First-principles data

Within r2SCAN, Sr2Sc2Te5 [Pnma, No. 62] is found to have a formation energy of -1.63 eV/atom. Within r2SCAN, TiTa3C [P21/m, No. 11] is found to have a magnetic moment of 0.00 μB/atom. V3Mn4Ga [Im-3m] was studied in r2SCAN, where its shear modulus equals 79 GPa and its Young's modulus equals 189 GPa. A (211) slab of Th4AuBi2As [P4/mmm, No. 123] was studied in r2SCAN+rVV10, where its surface energy equals 1.04 J/m2. Within r2SCAN, Hf3Si5 [Cmcm, No. 63] (NSP calculation) is found to have a volume of 16.4 Å³/atom. Within r2SCAN+U+rVV10, FeCl2 [P-3m1, No. 164] is found to have a formation energy of -1.22 eV/atom. In experiments on FeCl2 (R-3m), the formation enthalpy is -341.8 kJ/mol (298 K, review of thermochemical data). Within r2SCAN+rVV10, YInMo3O8 [R-3m] is found to have a magnetic moment of 0.00 μB/atom. Mg2ScCr3O6(CO3)2 [P1] was studied in r2SCAN, where its formation energy equals -2.43 eV/atom. Within r2SCAN, Fe6CoPt [Pm-3, No. 200] is found to have a calculated band gap of 0.00 eV. SrHf2CoP4 [R3m, No. 160] was studied in r2SCAN+rVV10, where its formation energy equals -1.11 eV/atom. Mn5CP2 [Pnma, No. 62] was studied in r2SCAN+rVV10, where its volume equals 11.3 Å³/atom. Within r2SCAN+rVV10, PtHfIrO6 [P21/c, No. 14] is found to have a largest atomic moment of 0.07 μB, a magnetisation of 0.02 T and a size of the spin polarisation at Fermi level of 11 %.